Computed values

In2PAs (Pmn21) was studied in GFN1-xTB (tight binding), where its elastic Debye temperature θ_D equals 218.1 K.

A neutral Si vacancy in ZrSiO4 (I41/amd) (36-atom cell) was studied in DFT (PBEsol), where its calculated max. energy gap near E_F equals 3.712 eV and its calculated E_LUMO − E_HOMO equals 0.000 eV. When undoped ZrSiO4 (body-centred tetragonal, I41/amd) is measured, the band gap is 6.5 eV (approximate experimental value).

Within DFT-LDA, a neutral missing Se atom (VSe) in S3SeW2 (P3m1) (24-atom cell, μ_i = μ_i(pure element)) (remark: doubtful: it includes the strain energy of another functional's geometry) is found to have a defect formation energy of 2.84 eV.

A (010) film of CaSb2 (about 9 Å thick, with Cd for the outermost Ca) was studied in DFT (PBE), where its E_vac − E_F equals 4.22 eV.

Pb4S4SeSn(100) (I4mm) (6.4 Å thick) was studied in DFT (PBE), where its ionization potential equals 4.44 eV.

Within DFT (r2SCAN), a neutral Te antisite on the Sb site (TeSb) (site 1 of 3) in a sheet of InSb3Te6 (calculated in a cell of 20 atoms) (remark: doubtful) is found to have an E_vac − E_F of 4.38 eV.

The (100) surface of TaVO5 (Pmn21) (9.4 Å film) was studied in DFT (PBE), where its calculated band gap equals 1.62 eV.

Within r2SCAN+D4, a sheet of InSe is found to have a directional harmonic mean hole mass ⟨1/m_h*⟩⁻¹ of 4.197 m₀.

Within DFT (r2SCAN), B2 RuSc (remark: doubtful: it includes the strain energy of another functional's geometry) is found to have an E_f of -0.55 eV/atom. In the lab, it shows a formation enthalpy of -89 kJ/mol (powder, direct synthesis calorimetry).

A neutral N vacancy (next to 2 Hf and 4 Ti) in HfTiN (Cmmm) (24-atom cell) was studied in DFT (PBEsol), where its average displacement of first-nearest-neighbor atoms away from the defect site equals 0.043 Å and its maximum host-atom displacement equals 0.090 Å.

Al2AsP(11-20) (R3m) (15.8 Å thick) was studied in MACE-MPA-0 (machine-learned potential), where its surface energy per unit area equals 0.71 J/m^2.

A Hf-for-W substitution (HfW) in Si6TaW2 (C2/m) (1 out of 6) was studied in DFT (PBE), where its substitutional energy equals 0.18 eV.

Within DFT (PBEsol), the (101) surface of MnSn2 (I4/mcm) (4.1 Å film) is found to have an E_vac − E_F of 4.32 eV.

A 2D slab of CdCl6Ge was studied in HSEsol, where its calculated band gap equals 4.05 eV.

A neutral missing Cs atom (VCs) in Br3CsIK3 (Pm-3m) (calculated in a cell of 32 atoms) was studied in DFT (r2SCAN), where its total magnetization of the cell equals 0.999 μB and its maximum site-projected spin moment equals 0.099 μB.

Within DFT (PBEsol), a Sn-for-Ga substitution (SnGa) in GaSb (1 out of 16) is found to have a calculated E_LUMO − E_HOMO of 0.000 eV.